Computed values

We ran HSE06+D3 on monoclinic TeBr3 (No. 8) and found that its computed Eg^dir is 2.932 eV.
When trigonal Sr2ZnO3 (No. 164) (on the lattice of Ca2ZnO3) is calculated with sX-LDA, the computed Eg^dir is 4.682 eV.
We ran HSE06 on tetragonal GaS (No. 139) and found that its computed Eg^dir is 2.416 eV. Measurements on GaS (P63/mmc) find a smallest direct gap of 2.79 eV (powder, diffuse reflectance).
We ran r2SCAN on WTeO6 (P6/mmm) (-1.2% biaxial strain in the (11-20) plane) and found that its computed Eg^dir is 1.056 eV.
When trigonal SnPb2STe2 (No. 164) is calculated with HSE06, the computed Eg^dir is 0.704 eV.
We ran r²SCANh on CH2Br2 (C2/c) and found that its computed Eg^dir is 5.321 eV.
We ran RS-DDH on Ca3In2O6 (I4/mmm) (at 3 GPa) and found that its computed Eg^dir is 4.225 eV and its median of the optical transition energies is 9.978 eV.
We ran r2SCAN on SrZrTeO6 (P312) and found that its computed Eg^dir is 3.489 eV.
When tetragonal ordered Ge0.75Sn0.25Se0.5Te0.5 (No. 99) (+1.6% uniaxial strain along [110], other dimensions held) is calculated with LDA, the computed Eg^dir is 0.404 eV.
When NiPbTeO6 (P312) is calculated with HSE06, the computed Eg^dir is 1.994 eV.
When rhombohedral K5CuP2 (No. 166) is calculated with HSE06, the computed Eg^dir is 1.780 eV.
When triclinic C7H8O2Te (No. 2) (at 4 GPa) is calculated with HISS+SOC, the computed Eg^dir is 2.573 eV and the harmonic mean of the directional hole effective masses is 1.302 m₀.
We ran HSE06+D3 on XeF2 (I4/mmm) (-1.5% uniaxial strain along [001]) and found that its computed Eg^dir is 4.848 eV and its harmonic mean of the directional hole effective masses is 1.761 m₀.
We ran PBEsol on SrZnYTaO6 (F-43m) and found that its computed Eg^dir is 2.794 eV.
When Cs2Hg2Te3 (C2/m) (+3% shear strain between [100] and [010]) is calculated with r2SCAN, the computed Eg^dir is 0.451 eV.
When tetragonal Cu2ScAlSe4 (No. 121) is calculated with HSE06, the computed Eg^dir is 2.442 eV.
We ran GW (G0W0 from r²SCAN) on rhombohedral NaRhS2 (No. 166) and found that its computed Eg^dir is 1.933 eV.
When orthorhombic BeCdZnSe3 (No. 44) (-1.2% uniaxial strain along [010]) is calculated with r2SCAN, the computed Eg^dir is 1.908 eV.
We ran r²SCAN+rVV10 on trigonal W3Se2Te4 (No. 156) (-1.6% uniaxial strain along [1-100]) and found that its computed Eg^dir is 0.501 eV.
When monoclinic ordered HfSe1.25S0.75 (No. 6) (Pm order with 50% unlike pairs) is calculated with HSE06+D3, the computed Eg^dir is 1.198 eV and the E_rel (reference: Pm ordering, 54% unlike pairs) is 0.347 meV atom⁻¹.
We ran DD-RSH-CAM on Li3TaO4 (I-43m) and found that its computed Eg^dir is 7.585 eV and its median of the optical transition energies is 12.78 eV. When Li3TaO4 (alloy, Fm-3m) is measured, the smallest direct gap is 4.95 eV (diffuse reflectance).
When monoclinic SnSe (No. 11) (-3% uniaxial strain along [100]) is calculated with r²SCAN+rVV10, the computed Eg^dir is 0.889 eV. When unstrained SnSe (orthorhombic (GeS-type, Pnma)) is measured, the smallest direct gap is 1.07 eV (single crystal, 20 K, photoreflectance).
When monoclinic C7H6As2 (No. 4) is calculated with GW (G0W0 from PBEsol), the computed Eg^dir is 3.519 eV.
When orthorhombic In2TeO6 (No. 64) (on the lattice of Bi2TeO6) is calculated with HSE06, the computed Eg^dir is 0.594 eV.
We ran mBJ on trigonal SrSbAsO6 (No. 162) and found that its computed Eg^dir is 4.703 eV.
We ran HSE06@PBE on orthorhombic Ba2CdS3 (No. 62) (+1.8% shear strain between [100] and [001]) and found that its computed Eg^dir is 3.071 eV.
When orthorhombic ordered K2LiAl0.5Ga0.5P2 (No. 23) (at 8 GPa) is calculated with PBEsol, the computed Eg^dir is 1.904 eV.
We ran PBEsol on rhombohedral BaAl2ZrO6 (No. 155) (on the lattice of BaAl2TiO6) and found that its computed Eg^dir is 2.946 eV.
We ran HSE06 on rhombohedral HgInPSe (No. 160) and found that its computed Eg^dir is 0.619 eV.
We ran HSE06 on monoclinic ordered Ba2AuSb0.5P0.5 (No. 10) and found that its computed Eg^dir is 0.452 eV.
When cubic Li2S is calculated with GW (G0W0 from PBE), the computed Eg^dir is 6.148 eV.
When tetragonal FeGaAl (No. 107) (at 6 GPa) is calculated with OFR2 (remark: doubtful: the gap is so narrow that the bands may be crossed or inverted), the computed Eg^dir is 0.543 eV.